{"formula": "Sc4TiN4P", "sg": "Cm", "case": "-1.5% biaxial strain in the (100) plane", "xc": "DFT (PBEsol)", "V/N [Å³/atom]": 11.8}
{"formula": "zinc(II) oxide", "sg": "F-43m", "xc": "WC", "V/N [Å³/atom]": 11.8, "experiment": "ZnO (P63mc): volume 11.90 Å³/atom (298 K, diffraction)"}
{"formula": "Pd2Co3", "sg": "R-3m", "case": "+0.8% (001) biaxial strain", "xc": "MEAM (force field)", "V/N [Å³/atom]": 12.9}
{"formula": "MgCdGe", "sg": "I-4m2", "xc": "DFT (PBEsol)", "V/N [Å³/atom]": 22.2}
{"formula": "PbTiO4", "sg": "Cmmm", "case": "+1.2% (001) biaxial strain", "xc": "PET-MAD-S 1.6 (machine-learned potential)", "V/N [Å³/atom]": 12.3}
{"formula": "rock-salt barium monotelluride", "xc": "RPBE", "V/N [Å³/atom]": 46.3, "experiment": "volume 42.62 Å³/atom (diffraction)"}
{"formula": "NiZnSb", "sg": "F-43m", "xc": "DFT (PBEsol)", "V/N [Å³/atom]": 16.8}
{"formula": "Rb3Cl2Br", "sg": "P-6m2", "xc": "DFT (PBE)", "V/N [Å³/atom]": 39.4}
{"formula": "LiNbCl3", "sg": "P6_3/mmc", "xc": "DFT (PBEsol)", "V/N [Å³/atom]": 27.4}
{"formula": "GeSc2TeS3", "sg": "Imm2", "case": "+3.6% (001) biaxial strain", "xc": "DFT-LDA", "V/N [Å³/atom]": 22.5}
{"formula": "HfZrSi2O8", "sg": "I-4m2", "xc": "DFT (PBE)", "V/N [Å³/atom]": 11.0}
{"formula": "SnZr2GeO8", "sg": "P-4m2", "xc": "MACE-MPA-0 (machine-learned potential)", "V/N [Å³/atom]": 11.4}
{"formula": "silver(I) nitrate", "sg": "R3m", "xc": "DFT (PBEsol)", "V/N [Å³/atom]": 12.1, "experiment": "AgNO3 (Pbca): volume 12.97 Å³/atom (diffraction)"}
{"formula": "1T-nickel ditelluride", "xc": "rev-vdW-DF2", "V/N [Å³/atom]": 22.6, "experiment": "volume 22.94 Å³/atom (diffraction)"}
{"formula": "Ge2Si", "sg": "P3m1", "case": "+4.5% (0001) biaxial strain", "xc": "DFT (PBEsol)", "V/N [Å³/atom]": 23.5}
{"formula": "B6N5P", "sg": "P-62m", "xc": "DFT-LDA", "V/N [Å³/atom]": 9.8}